crystal & space group & case & theory & remark & calculated direct gap E_g,dir [eV] & lab value \\
\hline
In₃GaSe₃S & P3m1, trigonal & (0001) biaxial strain, ε = +0.8% & HSE06@PBE & - & 0.874 & - \\
HfZrTi₂S₈ (hafnium zirconium titanium sulfide) & P2/m, monoclinic & with the lattice vectors of HfZrTi₂Se₈ & PBE+D3(BJ) & - & 0.507 & - \\
ZrNCl & - & 2D slab, +0.75% in-plane uniaxial strain perpendicular to the shortest lattice vector & LDA & - & 2.044 & - \\
Al₂AsSb & P-4m2, tetragonal & - & GW (G0W0 from PBE) & - & 1.366 & - \\
CaAl₂HfO₆ (calcium aluminum hafnium oxide) & R32, rhombohedral & under 10 GPa pressure & r²SCAN & - & 4.677 & - \\
ScLuO₃ (scandium lutetium oxide) & P3m1, trigonal & (0001) biaxial strain, ε = +1.6% & GW (G0W0 from PBE) & doubtful & 4.506 & - \\
Al₄Se₃S & P3m1, trigonal & (0001)-plane biaxial strain: +3%, cell clamped out of plane & PBE0@PBE & - & 3.114 & - \\
cubic KTaO₃ & - & under uniaxial strain of -3% in the [111] direction & HSE06@PBE & - & 4.304 & unstrained KTaO3 (Pm-3m): smallest direct gap 4.35 eV (single crystal, spectroscopic ellipsometry) \\
Mg₅ZnO₆ (magnesium zinc oxide) & C2/m, monoclinic & - & GGA-PBE & - & 3.652 & - \\
Al₃BN₄ & P3m1, trigonal & under 6 GPa pressure & GW (G0W0 from PBE) & - & 6.475 & - \\
monoclinic HfO₂ & P2₁/c, monoclinic & (001) biaxial strain, ε = +2% & HSE06@PBE & - & 5.801 & unstrained HfO2 (monoclinic, P21/c): smallest direct gap 5.61 eV (powder, 300 K, diffuse reflectance) \\
As₂Te₃ & C2/m, monoclinic & under uniaxial strain of +1.6% in the [100] direction & PBE+D3(BJ) & - & 0.458 & unstrained As2Te3 (C2/m): band gap 1.0 eV (298 K) \\
Sc₂TaNbO₈ (scandium tantalum niobium oxide) & P2, monoclinic & - & GGA-PBE & - & 3.659 & - \\
Sc₂GaAlO₆ (scandium gallium aluminum oxide) & R3, rhombohedral & under 2.5 GPa pressure & GGA-PBEsol & - & 4.871 & - \\
Be₃CdO₄ (beryllium cadmium oxide) & Pm, monoclinic & (001)-plane biaxial strain: +3%, cell clamped out of plane & vdW-DF-cx & - & 1.641 & - \\
Mg₂CdZnO₄ (magnesium cadmium zinc oxide) & Pm, monoclinic & (001)-plane biaxial strain: +1.6%, cell clamped out of plane & HSE06@PBE & - & 2.706 & - \\
SrBiCuSe₃ (strontium bismuth copper selenide) & Cmcm, orthorhombic & - & HSE06 & - & 2.085 & - \\
NaBiO₂ (sodium bismuth oxide) & C2/c, monoclinic & - & GGA-PBE & - & 1.220 & - \\
Zn₂MgBr₆ (zinc magnesium bromide) & P-3m1, trigonal & - & WC & doubtful: it relaxed to a cell whose proportions differ from the given one's by over 8% & 2.119 & - \\
CsCl-type TlCl & - & - & B3PW91 & - & 3.289 & smallest direct gap 3.41 eV (CsCl structure, 4.2 K, X6+ to X6-) \\
vacancy-ordered double perovskite Rb₂ZrCl₆ & - & - & r2SCAN0 & - & 5.968 & - \\
AlB₃P₄ & Pmm2, orthorhombic & - & GGA-PBE & - & 0.995 & - \\
BaCaZr2O6 & Cmmm & - & HSE06@PBE & - & 5.189 & - \\
vacancy-ordered double perovskite Cs₂TeCl₆ & - & uniaxially strained by -2.4% along [110], zero transverse strain & RPBE+D3(BJ) & - & 2.855 & - \\